DFT results

When Bi4Fe3MnO12 in Cc, monoclinic is calculated with HSE06, the mean altermagnetic splitting in HSE06 is 0.024 eV.

We ran r²SCAN+U+rVV10 on Al2CuO4 in P42/mcm, tetragonal and found that its density is 3.72 g/cm³ and its energy above competing phases is 195 meV/atom. Experimentally, Al2CuO4 (Fd-3m) has a density of 4532 kg/m³, or 4.532 g/cm³ (293 K).

When Cu2F6Tc in P-31m, trigonal is calculated with HSE06, the calculated band gap is 1.9 eV.

When Gd3O6Ti in Ia-3, cubic is calculated with r²SCAN+U, the formation energy is -3.6 eV/atom.

When CMg2 in Fm-3m, cubic is calculated with r²SCAN, the formation energy is 0.2 eV/atom.

We ran G0W0 from HSE06 with spin-orbit coupling on Sb4Te3 in R-3m, rhombohedral and found that its inversion energy by G0W0 (negative if inverted) is -1.02 eV and its margin of the class by G0W0 is 0.80 eV.

When Au5La3Si2 in P-6m2, hexagonal is calculated with r²SCAN, the density is 10.37 g/cm³, the energy above competing phases is 45 meV/atom, the cohesive energy is 4.65 eV/atom and the states at Fermi level is 0.50 per eV per atom.

We ran r²SCAN on Hf2TaC2N in P-3m1 and found that its density is 13.60 g/cm³, its energy above competing phases is -15 meV/atom, its cohesive energy is 8.07 eV/atom and its states at Fermi level is 0.23 per eV per atom.

When Ba3OSn in Cmcm, orthorhombic is calculated with r²SCAN, the bulk modulus is 34 GPa.

When Mn5Sn3Zr2 in Cm, monoclinic is calculated with r²SCAN (remark: the magnetic order is undecided), the magnetic moment is 0.0 μB/atom.

When BaCoO2 in I-42d, tetragonal is calculated with r²SCAN+U, the formation energy is -2.0 eV/atom.

We ran r²SCAN+rVV10 on MoO5V in Pmn21, orthorhombic and found that its volume is 13 Å³/atom. When MoO5V (P4/n) is measured, the volume is 13.30 Å³/atom (diffraction).